Within HSE06+D3, TaSe2H in R3m (remark: without LO-TO splitting) is found to have a highest zone-center phonon of 1336 cm⁻¹.
Ba2IrNiO6 in Fm-3m (+1% biaxial strain in the (001) plane) was studied in r2SCAN+rVV10, where its magnetic moment equals 0.50 μB per atom.
KTe in Pbam was studied in revPBE0, where its calculated band gap equals 2.19 eV.
Within r²SCAN, Mg2Zn2S3Te in Cmmm is found to have a volume of 18.9 Å³ per atom.
TaSnS3Se in P3m1 was studied in HSE06+D3(BJ), where its lowest optical phonon at the zone centre (negative if imaginary) equals -70.94 cm⁻¹.
Within SevenNet-l3i5 (machine-learned potential), ScLaPt2Al2 in P-3m1, no. 164 (remark: without LO-TO splitting) is found to have a highest zone-center phonon of 278 cm⁻¹.
Within WC, ordered Sn0.25Si0.25Ge0.5 in P3m1, no. 156 (at 1.5 gigapascals) is found to have a calculated band gap of 0.00 eV.
Within B3PW91, ordered Ba0.5Sr0.5CaOTe in P3m1, no. 156 (biaxially strained by +3.6% in the (0001) plane, cell otherwise fixed) is found to have a calculated band gap of 3.27 eV.
Within r2SCAN0, MgGa2SiN4 in I-42m (+3% biaxial strain in the (001) plane) is found to have a calculated smallest direct gap of 5.043 eV.
Within LDA, In2Pb in C2/m is found to have a lowest optical phonon at the zone centre (negative if imaginary) of 36.61 cm⁻¹.
Within r2SCAN+D3(BJ)-ATM, ScBC in P63/mmc is found to have a formation energy of -0.74 eV per atom.
In2Ga2Al2Sb5As in P1, no. 1 was studied in LDA, where its energy of mixing from InGaAlAs3 and InGaAlSb3 in the Cc structure equals 6.474 meV/atom.
Within WC, MgCdSTe in R3m is found to have a calculated band gap of 0.70 eV.
Within HSE, CuIn3Sb2Te2 in P-4m2, no. 115 (under uniaxial strain of -3% in the [100] direction, other dimensions fixed) is found to have a calculated band gap of 0.54 eV.
Within SCAN+rVV10, Ga2AlBAs4 in P-42m, no. 111 is found to have a formation energy of -0.23 eV per atom.
Within GGA-PBEsol, MoNi3Zn2 in P4/mmm, no. 123 is found to have a phonon-limited resistivity at 300 K of 13.5 μΩ cm.
Within LDA, BaLaCu2Sb2 in P-3m1 is found to have a density of states within about 0.2 eV of the Fermi level of 0.593 states/eV per atom.
Within GGA-PBEsol, Sc2RuPd in P4/mmm, no. 123 is found to have an elastic Debye temperature of 378.5 K.
NbC in Cmcm was studied in HSE, where its volume equals 12.2 Å³ per atom. In experiments on NbC (Fm-3m), the volume is 11.16 Å³/atom (diffraction).
ZrPdTe4 in P-3m1, no. 164 was studied in GGA-PBEsol, where its density of states within about 0.2 eV of the Fermi level equals 0.330 states/eV per atom, its shear modulus (Hill average) equals 25.50 GPa, its Young's modulus (Hill average) equals 63.87 GPa, its elastic constant C11 equals 96.14 GPa, its elastic constant C12 equals 31.42 GPa and its elastic constant C13 equals 22.69 GPa.
Within r²SCAN, ordered AgAl0.5In0.5O2 in C2/m, no. 12 is found to have a mean distance from Al to its 6 nearest neighbours of 1.957 Å and a mean distance from In to its 6 nearest neighbours of 2.155 Å.
HfGe2 in Cmcm, no. 63 ((001)-plane biaxial strain: +1.5%) was studied in r²SCAN, where its longest distance from Hf to its first shell of neighbours equals 3.181 Å and its strain normal to the (001) plane equals -1.016 %.
K2HgSnSe4 in I-42m, no. 121 (at 4 gigapascals) was studied in r2SCAN+SOC, where its volume equals 25.5 Å³ per atom. In experiments on K2HgSnSe4 (I-42m) at ambient pressure, the volume is 28.27 Å³/atom (diffraction).
Within r²SCAN, ScInN2 in P-4m2 (-0.75% uniaxial strain along [001]) is found to have a volume of 15.0 Å³ per atom.
AgIr7 in P4/mmm, no. 123 was studied in LDA, where its density of states within about 0.2 eV of the Fermi level equals 0.870 states/eV per atom.
TiIr3 in Pm-3m, no. 221 (fixed TiNi3 cell) was studied in r²SCAN, where its calculated band gap equals 0.00 eV.
Within GGA-PBEsol, CaF2-type PtAl2 (+3.38% shear, axes [001] and [110]) (remark: without LO-TO splitting) is found to have a highest zone-center phonon of 299 cm⁻¹.
Ba2BiI in R-3m, no. 166 was studied in GGA-PBEsol, where its elastic constant C13 equals 15.67 GPa, its elastic constant C33 equals 25.34 GPa, its elastic constant C44 equals 15.97 GPa, its Poisson's ratio (Hill average) equals 0.263, its longitudinal speed of sound in a polycrystal equals 2.577 km/s and its transverse speed of sound in a polycrystal equals 1.462 km/s.
Within PET-MAD-S 1.6 (machine-learned potential), TaNbAg in P4/nmm, no. 129 is found to have a lowest optical phonon at the zone centre (negative if imaginary) of 66.07 cm⁻¹.
ScNbO4 in I4_1/a, no. 88 was studied in RPA@r2SCAN, where its formation energy equals -3.25 eV per atom.
Within r2SCAN+D3(BJ), ZrOHI in R-3m, no. 166 is found to have a volume of 15.9 Å³ per atom.
Within B3PW91, FrTlIBr in P2/m, no. 10 is found to have a calculated band gap of 4.20 eV.